MnVO4 in Cmmm, +2% biaxial strain in the (001) plane by r²SCAN → net magnetization 0.67 μ_B/atom
Re3Fe3Pd2 in Amm2 by LAK → net magnetization 0.93 μ_B/atom
AuMn in Pm-3m by GGA-PBE (remark: not the ground state) → net magnetization 2.11 μ_B/atom
MnFeNi6 in P4/mmm, +1% uniaxial strain along [001] by GGA-PBE → net magnetization 1.20 μ_B/atom
La3TiAl2O9 in P4/mmm by GGA-PBEsol → net magnetization 0.05 μ_B/atom
MgMn6Sn6 in P6/mmm, spins alternating (10-11) planes by GGA-PBE → net magnetization 0.00 μ_B/atom
CdMn2ZnSe4 in Pm by GGA-PBE (remark: not the ground state) → net magnetization 1.25 μ_B/atom
V2STe2 in P-6m2, spins alternating (0001) planes by HSE → net magnetization 0.21 μ_B/atom
CoCrGe2 in P21, -3% uniaxial strain along [001] by GGA-PBEsol → net magnetization 0.22 μ_B/atom
ReSeTe in P-6m2 by GGA-PBEsol → net magnetization 0.00 μ_B/atom
CuNiF4 in Cmmm by WC → net magnetization 0.50 μ_B/atom
FeMn2Ni4 in R-3m, on the lattice of FePt2Ni4 by GGA-PBE → net magnetization 1.65 μ_B/atom
Ta3VSe8, sheet by HSE (remark: doubtful) → net magnetization 0.06 μ_B/atom
FeCoNi in P3m1 by r²SCAN → net magnetization 1.79 μ_B/atom; vs lab value: Fe0.333Co0.333Ni0.333 (alloy, Fm-3m): saturation moment per atom 1.702 μB (5 K, SQUID magnetometry)
yttrium manganite (YMnO3) in P63/mmc, on the lattice of ScMnO3 by GGA-PBEsol → net magnetization 0.75 μ_B/atom; vs lab value: YMnO3 (hexagonal, P63cm): saturation moment per atom 0.04 μB (in a saturating field, average per Mn over oxygen-deficient strained film on Al2O3 with coexisting ferromagnetic and antiferromagnetic regions, SQUID magnetometry)
MnSb2F12, sheet, +0.75% uniaxial strain in its plane, at right angles to a shortest lattice vector by r2SCAN+rVV10 → net magnetization 0.33 μ_B/atom
MnNiCl2Br2 in C2/m by GGA-PBE → net magnetization 1.17 μ_B/atom
CoRu2NiSi4 in Pm by MS2 → net magnetization 0.04 μ_B/atom
TiVP2S6, isolated sheet by GGA-PBE (remark: doubtful) → net magnetization 0.10 μ_B/atom
Pr2NiTiO6 in Fm-3m, at 8 GPa by GGA-PBEsol → net magnetization 0.44 μ_B/atom
VSnTe4 in P2/m by GGA-PBE (remark: not the ground state; doubtful: the run may have ended in a false, metastable or unconverged electronic or spin state) → net magnetization 0.00 μ_B/atom
TiAu2 in I4/mmm, +0.8% biaxial strain in the (001) plane by LDA → net magnetization 0.00 μ_B/atom
CoCu in Pmm2 by GGA-PBE → net magnetization 0.77 μ_B/atom
SbVSe4, isolated sheet, -0.8% uniaxial strain in its plane, at right angles to a shortest lattice vector by GGA-PBEsol → net magnetization 0.03 μ_B/atom
Na4Cr4PAs3 in Pmm2 by GGA-PBEsol → net magnetization 0.75 μ_B/atom
NiAs-type chromium antimonide, spins alternating (10-10) planes by GGA-PBE → net magnetization 0.00 μ_B/atom
In2FeF4 in I4/mmm by GGA-PBEsol → net magnetization 0.57 μ_B/atom
VWO5 in I4mm, on the lattice of SnWO5 by GGA-PBEsol → net magnetization 0.13 μ_B/atom
tetragonal CuMnAs, +1.5% biaxial strain in the (001) plane by GGA-PBE → net magnetization 0.00 μ_B/atom
L12 MnNi3 by PW91 → net magnetization 1.26 μ_B/atom; vs lab value: saturation moment per atom 1.1 μB (Cu3Au type, 0 K, ordered state)
LiCuV2O6 in C2/c by PBE+U → net magnetization 0.00 μ_B/atom
ErAs in Fm-3m by PW91 → net magnetization 1.41 μ_B/atom